First-principles data

NbVTi4Si2C8 (No. 6)
functional: PET-OMat-S (machine-learned potential)
cell volume per atom: 12.4 A^3/atom

SiO2 (No. 182), ε_[0001] = -1.6%, uniaxial
functional: PET-OMat-S (machine-learned potential)
cell volume per atom: 16.1 A^3/atom
measured: unstrained SiO2 (P3221): volume = 12.55 Å³/atom (diffraction)

Ba2LaCoO6 (Fm-3m), -1% biaxial strain in the (001) plane
functional: DFT-r2SCAN
cell volume per atom: 14.4 A^3/atom

Sr2Mo2NO5 (No. 123)
functional: DFT-HSE06
cell volume per atom: 12.3 A^3/atom

MnCo2Ga3 (No. 123), 12 GPa
functional: PET-OMat-S (machine-learned potential)
cell volume per atom: 11.6 A^3/atom

Cu4Al (No. 198), +1% (001) biaxial strain
functional: DFT-r2SCAN
cell volume per atom: 12.3 A^3/atom

hexagonal La2O3 (No. 164), ε_[11-20] = -2%, uniaxial
functional: DFT-PBEsol
cell volume per atom: 15.9 A^3/atom
measured: unstrained La2O3 (Ia-3): volume = 18.62 Å³/atom (diffraction)

α-SnSe (Pnma)
functional: r²SCAN+rVV10
cell volume per atom: 27.4 A^3/atom
measured: SnSe (Fm-3m): volume = 27.27 Å³/atom (diffraction)

LaYSbBi (No. 160)
functional: optB88-vdW
cell volume per atom: 33.5 A^3/atom

SrMoPO2 (No. 123)
functional: DFT-PBEsol
cell volume per atom: 15.4 A^3/atom

Sc2TaNbN4O2 (No. 6)
functional: DFT-PBEsol
cell volume per atom: 11.9 A^3/atom

Pt5Zn3 (No. 65), ε_[001] = -2%, uniaxial
functional: MACE-MPA-0 (machine-learned potential)
cell volume per atom: 14.8 A^3/atom

PdPt3Ge8 (No. 221)
functional: TM
cell volume per atom: 17.8 A^3/atom

Ta4Co5 (No. 139)
functional: DFT-PBEsol
cell volume per atom: 13.2 A^3/atom

CO2-III (Cmce), at 6 GPa
functional: HSE06+D3
cell volume per atom: 11.2 A^3/atom
measured: CO2 (Pa-3) at ambient pressure: volume = 14.82 Å³/atom (150 K, diffraction)

U2Ir2Sn (No. 127)
functional: PET-OMat-S (machine-learned potential)
cell volume per atom: 20.9 A^3/atom